We ran PBE on NaBrO3 (P213) and found that its formation energy per atom is -0.57 eV per atom. Experiment gives it a formation enthalpy of -334.1 kJ/mol (298.15 K, National Bureau of Standards evaluation of thermochemical measurements).
We ran rev-vdW-DF2 on CsBa2SnS4Cl (P21/c) and found that its formation energy per atom is -1.69 eV per atom.
When Na2O (Fm-3m) is calculated with HSE06+D3, the a-axis length is 5.376 Å. In experiments on it, a = 5.55 Å (fluorite, X-ray diffraction).
We ran r2SCAN on alpha-KHF2 and found that its volume is 13.3 Å3/atom. In experiments on it, the volume is 13.68 Å³/atom (diffraction).